Computed values

According to GW (G0W0@HSE06), ZnCdSSe (Cm) (at 0.5 GPa) has a computed Eg^dir of 2.572 eV. As measured, Cd0.5Zn0.5S0.5Se0.5 (wurtzite, P63mc) has a band gap of 2.43 eV (film, 300 K, optical transmission).
According to rVV10, orthorhombic Au1 S3 Sb1 (No. 36) (remark: doubtful: the gap is so narrow that the bands may be inverted) has an electron effective mass m* of 0.66 mₑ.
According to Hartree-Fock, orthorhombic Bi1 Mg2 Sb1 Sr1 (No. 63) (remark: doubtful: the cell and its end members may not have kept one structure) has a mixing energy relative to SrMg2Bi2 and SrMg2Sb2 in the I4/mmm structure of 0.954 meV/atom.
At the r2SCAN level, Na2MgSiTe4 (I-4) (remark: doubtful: it relaxed to a cell whose proportions differ from the given one's by over 8%) shows a bulk modulus B of 20 GPa.
At the PBEsol level, tetragonal Ag3 Au2 (No. 139) (at 3 GPa) (remark: without LO-TO splitting) shows an ω_max(Γ) of 165 cm^-1.
According to MACE-MPA-0 (machine-learned potential), hexagonal Cu3 Ge1 In2 (No. 191) has a formation energy from the elements of 0.06 eV/atom.
According to LDA, trigonal Mn1 Pb2 Sc3 (No. 164) has a magnetic moment per atom of 0.34 Bohr magnetons per atom.
According to PBEsol, rhombohedral Ba1 Rh1 Zn2 (No. 160) (keeping the BaRhCu2 lattice) has an in-plane ρλ product of 16.70 10⁻¹⁶ Ω m² and a ρ0λ along c of 35.37 10⁻¹⁶ Ω m².